According to r2SCAN meta-GGA, tetragonal RuBe2Sr2O7 (space group P-42_1m, no. 113) has a maximum local moment m_max of 0.81 μ_B, a μ_0M_s of 0.00 T and an energy change from FM to the most stable non-FM ordering of -4 meV per magnetic atom.

According to r2SCAN meta-GGA, orthorhombic Fe2BaSe4 (space group Cccm, no. 66) has a maximum local moment m_max of 3.38 μ_B, a μ_0M_s of 0.00 T and an energy change from FM to the most stable non-FM ordering of -546 meV per magnetic atom. In experiments on Fe2BaSe4 (I4/m), the ordered moment is 2.09 μB (for Fe, 2 K, neutron powder diffraction).

According to r2SCAN meta-GGA, cubic FeReHf2 (space group Fm-3m, no. 225) has a maximum local moment m_max of 2.14 μ_B, a μ_0M_s of 0.00 T, an absolute value of the spin polarization at EF of 0.0 % and an energy change from FM to the most stable non-FM ordering of -21.2 meV per magnetic atom.

At the r2SCAN meta-GGA level, orthorhombic CrCs2O3 (space group Cmcm, no. 63) shows a maximum local moment m_max of 1.37 μ_B, a μ_0M_s of 0.00 T and an energy change from FM to the most stable non-FM ordering of -76 meV per magnetic atom.

According to r2SCAN meta-GGA, hexagonal Fe2RbO4 (space group P6_322, no. 182) has a maximum local moment m_max of 3.12 μ_B, a μ_0M_s of 0.00 T and an energy change from FM to the most stable non-FM ordering of -320 meV per magnetic atom.

At the r2SCAN meta-GGA level, cubic IrFe2Si (space group F-43m, no. 216) shows a maximum local moment m_max of 3.02 μ_B, a μ_0M_s of 1.23 T, an absolute value of the spin polarization at EF of 2 % and an energy change from FM to the most stable non-FM ordering of 173 meV per magnetic atom.

At the r2SCAN meta-GGA level, TmMn4Ge (space group Cmcm) (remark: 4f moments left out; the magnetic order is undecided) shows a maximum local moment m_max of 3.70 μ_B, a μ_0M_s of 0.00 T and an absolute value of the spin polarization at EF of 0.0 %.

According to r²SCAN+rVV10, hexagonal Bi3TiLa5 (space group P6_3/mcm, no. 193) has a maximum local moment m_max of 2.05 μ_B, a μ_0M_s of 0.00 T, an absolute value of the spin polarization at EF of 0.0 % and an energy change from FM to the most stable non-FM ordering of -9 meV per magnetic atom.

According to DFT (PBE), tetragonal PbTiSc (space group I4/mmm, no. 139) has a maximum local moment m_max of 0.89 μ_B, a μ_0M_s of 0.24 T, an absolute value of the spin polarization at EF of 18 % and an energy change from FM to the most stable non-FM ordering of 1 meV per magnetic atom.

At the r2SCAN meta-GGA level, cubic ScCu6O8 (space group Fm-3m, no. 225) shows a maximum local moment m_max of 0.54 μ_B, a μ_0M_s of 0.06 T, an absolute value of the spin polarization at EF of 4 % and an energy change from FM to the most stable non-FM ordering of -51 meV per magnetic atom.

According to r2SCAN meta-GGA, cubic BeNi2Mn (space group Fm-3m, no. 225) has a maximum local moment m_max of 3.42 μ_B, a μ_0M_s of 1.35 T, an absolute value of the spin polarization at EF of 19 % and an energy change from FM to the most stable non-FM ordering of 50 meV per magnetic atom.

At the r2SCAN meta-GGA level, cubic CoVTi2 (space group Fm-3m, no. 225) shows a maximum local moment m_max of 1.97 μ_B, a μ_0M_s of 0.37 T, an absolute value of the spin polarization at EF of 76 % and an energy change from FM to the most stable non-FM ordering of -33 meV per magnetic atom.